Calculated properties

ordered W₀.₅Mo₀.₅Te₂ (space group #164), -0.8% equibiaxial strain in (0001) by rev-vdW-DF2 → atomic volume 25 Å^3/atom
Pb₂HfSnO₆ (space group #25), uniaxially strained by +1.6% along [100] by PET-OMAD-S (machine-learned potential) → atomic volume 14 Å^3/atom
ordered In₀.₅Ga₀.₅P₀.₅As₀.₅ (space group #160), uniaxially strained by -0.75% along [112̄0] by MACE-MPA-0 (machine-learned potential) → atomic volume 25 Å^3/atom
Pt (space group #225) by GFN1-xTB (tight binding) → atomic volume 17 Å^3/atom [observed: volume 15.09 Å³/atom (diffraction)]
Si₇C (space group #215), uniaxially strained by +2% along [001] by GFN1-xTB (tight binding) → atomic volume 19 Å^3/atom
MoVS3Se (space group P3m1), +1.5% uniaxial strain along [1-100] by PBE+D3(BJ) → atomic volume 18 Å^3/atom
In₃Al₂GaP₃As₃ (space group #8) by PET-OMat-S (machine-learned potential) → atomic volume 25 Å^3/atom
PbSiGe₂ (space group #115) by LAK → atomic volume 27 Å^3/atom